Simulation summary

Task: estimate the DFT-HSE06 result for a 2D slab of Sb$_{2}$Te$_{3}$ (R$\bar{3}$m) (1 ML).
Answer: electron affinity (EA) 4.06 eV

Q: What does optB88-vdW give for a sheet of SnSb2Te4 (R-3m) (1 layer)?
A: The electron affinity (EA) is 4.45 eV.

Q: What does LDA+U give for the VNbBi$_{2}$O$_{8}$ (100) surface (I$\bar{4}$m2) (11.1-Å-thick slab)?
A: The electron affinity (EA) is 4.84 eV.

Q: What does HSE03 give for the (11-20) surface of In3PAsSb (P3m1) (4.4 Å film)?
A: The electron affinity (EA) is 3.43 eV.

Task: estimate the DFT-r2SCAN result for the B1 AlN (001) surface (6.1-Å-thick slab).
Answer: electron affinity (EA) 1.29 eV
When AlN (wurtzite, P63mc) is measured, the electron affinity is 1.9 eV (298 K).

Q: What does HSE06@PBE give for a (110) slab of stishovite (SiO$_{2}$) (P4$_{2}$/mnm) (5.9-Å-thick slab)?
A: The electron affinity (EA) is 3.38 eV.
In experiments on SiO2 (amorphous), the electron affinity is 0.9 eV (300 K, approximate).

Task: estimate the DFT-PBE result for a sheet of Ga3Te2Se.
Answer: electron affinity (EA) 3.50 eV

Task: estimate the vdW-DF2 result for a 2D slab of 2H-WS$_{2}$ (P6$_{3}$/mmc) (N = 3 layers).
Answer: electron affinity (EA) 4.62 eV
When WS2 (R3m) is measured, the electron affinity is 3.62 eV (film, 1 layer, inverse photoemission with UPS).